Simulation summary

formula; space group; case; theory; remark; result; measured
Sn₃GeO₈; C2/m; -; PBEsol; -; V/N 11.5 Å³/atom; -
Sr₂TiRuO₆; I4/m; -; r²SCAN; -; "spin polarization around the Fermi energy -100 %; maximum atom-resolved spin moment 1.439 μ_B"; -
β-quartz silicon(IV) oxide; -; +3% biaxial strain parallel to (112̄0), zero out-of-plane strain; HSE06; -; calculated band gap 7.22 eV; unstrained SiO2 (quartz, P3121): band gap 9.0 eV (approximate)
WMoSi4; C2/m; +3% uniaxial strain along [001]; PET-MAD-S 1.6 (machine-learned potential); -; "E(ε) − E(0) 12.00 meV/atom; σ (uniaxial, tension positive) 9.425 GPa"; -
NdCoAs; Pnma; -; PBE; -; E_form -0.77 eV/atom; -
MnFeNi₆; P4/mmm; under biaxial strain of -2.4% in the (001) plane; PBEsol; -; strain perpendicular to the (001) plane 2.590 %; -
SiSn; Fmmm; -; PET-OMat-S (machine-learned potential); -; V/N 29.3 Å³/atom; -
indium trifluoride; R3̄c; -; r²SCAN; -; bulk elastic modulus 24 GPa; -
R8 elemental tin; -; -; PET-OMAD-S (machine-learned potential); -; V/N 30.5 Å³/atom; Sn (I41/amd): volume 27.05 Å³/atom (diffraction)
Al₃NP₂; P3m1; -; PBEsol; doubtful: the gap is so narrow that the bands may be crossed or inverted; calculated band gap 0.02 eV; -
B20 manganese silicide; P2₁3; -; LDA; doubtful: it includes the strain energy of another functional's geometry; E_form -0.49 eV/atom; formation enthalpy -14.48 kcal/mol, or -0.314 eV/atom (298 K)
L12 TiPt₃; -; -; PET-OMat-S (machine-learned potential); -; E_form -0.86 eV/atom; -
FeB-type hafnium monosilicide; Pnma; -; r²SCAN; -; density of states within about 0.2 eV of the Fermi energy 0.194 states/eV per atom; -
tetragonal zircon BiVO4; I41/amd; +1.2% biaxial strain in the (001) plane; PBE; -; "a 7.483 angstrom; c-axis length 6.430 angstrom; theoretical density 5.976 g/cc; mean nearest-neighbour distance 1.852 angstrom; minimum first-shell distance around Bi 2.454 angstrom; longest Bi–neighbour distance in the first coordination sphere 2.508 angstrom"; "unstrained BiVO4 (I41/amd): a = 7.3, c = 6.457 Å (powder); unstrained BiVO4 (dreyerite, I41/amd): density 6.25 g/cm³ (X-ray)"
cubic Mn3Ga; Fm-3m; spins alternating (110) planes; LDA; -; magnetization M 0.00 Bohr magnetons per atom; Mn3Ga (cubic D0_3, Fm-3m): saturation moment per atom 0.133 μB (film, 300 K, on V-buffered MgO, possible atomic disorder)
In₅P₂As₃; Imm2; under biaxial strain of -0.75% in the (010) plane; PET-OMat-S (machine-learned potential); -; V/N 28.0 Å³/atom; -
Fe2AlB2; Cmmm; -; PBEsol; -; V/N 9.0 Å³/atom; volume 9.28 Å³/atom (diffraction)
Li2AgBi; F-43m; +0.5% uniaxial strain along [001]; LDA; -; density of states within about 0.2 eV of the Fermi energy 0.075 states/eV per atom; -
SnVGe₂; Pmm2; -; PBEsol; doubtful; mean Fermi velocity ⟨v_F⟩ 2.487 10⁵ m/s; -
Ag₃Cu₃Sn₂; Pmm2; -; MACE-MPA-0 (machine-learned potential); without LO-TO splitting; highest Γ-point phonon frequency 165 cm⁻¹; -
tin monocarbide; R3m; -; SevenNet-l3i5 (machine-learned potential); -; V/N 16.4 Å³/atom; -
B2 CoFe; -; [110] axis strained uniaxially by -2%; PBEsol; -; magnetization M 2.21 Bohr magnetons per atom; unstrained CoFe (Pm-3m): saturation moment per atom 2.5 μB (0 K)
Ti₂Cl₃I₃; Amm2; [100] axis strained uniaxially by +1%; optB88-vdW; doubtful; density of states within about 0.2 eV of the Fermi energy 0.518 states/eV per atom; -
Ge₂Si₃C₅; P3m1; under biaxial strain of +1.5% in the (0001) plane; PBE; -; "E(ε) − E(0) 7.678 meV/atom; average in-plane stress (σ_xx + σ_yy)/2 (tensile > 0) 7.261 GPa"; -
Hf₄Mo₃C₃N₄; I4mm; -; PBEsol; -; density of states within about 0.4 eV of the Fermi energy 0.528 states/eV per atom; -
orthorhombic iron diselenide; -; -; HSEsol; doubtful: the step to a band edge, which was taken from another method's bands, may not hold here; calculated band gap 1.55 eV; band gap 1.0 eV (orthorhombic)
NaHgAsS3; Cc; -; PBE; -; V/N 24.9 Å³/atom; -
Ba2NbSnO6; P4/mmm; -; PBEsol; -; "theoretical density 6.756 g/cc; mean nearest-neighbour distance 2.212 angstrom; a 4.148 angstrom; c-axis length 8.318 angstrom; average distance from the Nb site to its 4 nearest neighbors 2.017 angstrom"; -
tetragonal strontium magnesium tungstate; -; [001] axis strained uniaxially by +0.5%; PBE; doubtful; m_h* (harmonic average over directions) 1.935 mₑ; -
Ba₂CaSn₃O₉; P4/mmm; lattice parameters set to Ba₂CaTi₃O₉ values; LDA; -; calculated band gap 1.72 eV; -
NbSnSe₄; -; isolated sheet, lattice parameters set to NbSnS₄ values; PBE; -; "mean nearest-neighbour distance 2.617 angstrom; height difference Δz between the highest and lowest atoms 3.273 angstrom; average distance from the Se site to its 3 nearest neighbors 2.663 angstrom"; -
barium tritelluride; P4̄2₁m; [100] axis strained uniaxially by +2.4%; PBE; without LO-TO splitting; highest Γ-point phonon frequency 148 cm⁻¹; -